Computed values

With revPBE, we obtain for YAl4BN6 in P3m1 (at 12 GPa) a hole effective mass m_h* harmonically averaged over directions of 1.020 m0.
With r2SCAN+rVV10, we obtain for cubic Laves phase Ni2Zr a mean density of states in a window of roughly ±0.2 eV centred on E_F of 0.922 states/eV per atom.
With DFT-r2SCAN, we obtain for Ruddlesden-Popper O4SnSr2 in I4/mmm, no. 139 (biaxial ε_∥ = +1.6%, (110) plane) an E_strained − E_unstrained of 5.249 meV atom⁻¹ and a mean biaxial stress (tension positive) of 3.658 GPa.
With SevenNet-0 (machine-learned potential), we obtain for ordered W0.5Mo0.5 in Cmme, no. 67 (biaxial ε_∥ = -0.75%, (001) plane) a V/N of 16.1 A^3/atom.
With SevenNet-0 (machine-learned potential), we obtain for Zr3O in R32 a relative energy E_rel (reference: R-3c structure) of -4.75 meV atom⁻¹.
Calculations on sphalerite (SZn) (biaxial ε_∥ = -0.5%, (001) plane) with GW (G0W0 from PBEsol) yield a calculated direct gap E_g,dir of 3.341 eV. As measured, unstrained SZn (sphalerite, F-43m) has a band gap of 3.6 eV (at Γ).
With DFT-PBE, we obtain for HfNZr in Pmn21, no. 31 a density of states at the Fermi energy of 0.470 states/eV per atom.
Calculations on ordered AlP0.75As0.25 in Pm, no. 6 with RPBE+D3 yield a hole effective mass m_h* harmonically averaged over directions of 0.350 m0.
Calculations on AuBi8Pd in C222, no. 21 ([010] axis strained uniaxially by -1.5%) with DFT-PBEsol yield a V/N of 28.1 A^3/atom.
With rev-vdW-DF2, we obtain for SeBr in Aea2 (+0.8% biaxial strain in the (010) plane) an E_strained − E_unstrained of 0.240 meV atom⁻¹ and a mean biaxial stress (tension positive) of 0.295 GPa.
Calculations on low quartz (O2Si) (biaxial ε_∥ = +1%, (0001) plane) with PBE0@PBE yield a calculated direct gap E_g,dir of 8.557 eV. In experiments on unstrained O2Si (P42/mnm), the optical gap is 8.75 eV (single crystal, 290 K, optical absorption threshold).
With MACE-MPA-0 (machine-learned potential), we obtain for B6Ce in Pm-3m, no. 221 a polycrystalline P-wave velocity of 7.805 km/s, a transverse acoustic velocity v_T in polycrystalline form of 4.141 km/s and a θ_D from the mean sound velocity of 639.9 K. Experiment gives it a Debye temperature of 381 K (298 K, from elastic constants).
Calculations on ordered Mg0.5Zn0.5O in P4/mmm, no. 123 ([110] axis strained uniaxially by -0.8%) with vdW-DF-cx yield an E_strained − E_unstrained of 0.438 meV atom⁻¹ and a uniaxial stress σ (positive in tension) of -1.670 GPa.
Calculations on SrZrO3 in R3m with DFT-PBEsol yield a ΔH_f of -3.34 eV per atom. As measured, SrZrO3 (Pnma) has a formation enthalpy of -1767.3 kJ/mol (298 K).
Calculations on ordered Hf0.25Zr0.75N in Cmmm, no. 65 with DFT-PBEsol yield a V/N of 11.7 A^3/atom.
Calculations on B1 NY with GW (G0W0 from PBEsol) yield a calculated band-gap energy of 0.71 eV. In the lab, NY (Fm-3m) shows a band gap of 1.5 eV.
With DFT-PBEsol, we obtain for BH4Na in P42/nmc, no. 137 a calculated band-gap energy of 5.97 eV.
Calculations on As7Nd2Ni12 in P-6, no. 174 with DFT-PBE yield a V/N of 14.2 A^3/atom.
Calculations on ordered Hf0.5Zr0.5Cl4 in P2, no. 3 (biaxial ε_∥ = +1.5%, (001) plane) with rev-vdW-DF2 yield a calculated band-gap energy of 3.49 eV.
Calculations on ordered Hg0.25Zn0.75S in Cm, no. 8 with MACE-MPA-0 (machine-learned potential) yield a V/N of 21.8 A^3/atom.
Calculations on DyTaO4 in P2/c (-2% uniaxial strain along [010]) with CHGNet 0.3.0 (machine-learned potential) (remark: not the ground state) yield a V/N of 12.4 A^3/atom. In the lab, unstrained DyTaO4 (P2/c) shows a volume of 12.36 Å³/atom (diffraction).
Calculations on CdHgI4 in C2/m with PBE+D3(BJ) yield a ΔH_f of -0.69 eV per atom.
Calculations on TaMoN2 in P-3m1 with DFT-PBEsol yield a mean density of states in a window of roughly ±0.2 eV centred on E_F of 0.386 states/eV per atom.
Calculations on CSi3Sn2 in P3m1, no. 156 with DFT-r2SCAN (remark: doubtful: the average over energy may be far from the value at the Fermi level itself, and can even change the other way) yield a mean density of states in a window of roughly ±0.2 eV centred on E_F of 0.097 states/eV per atom.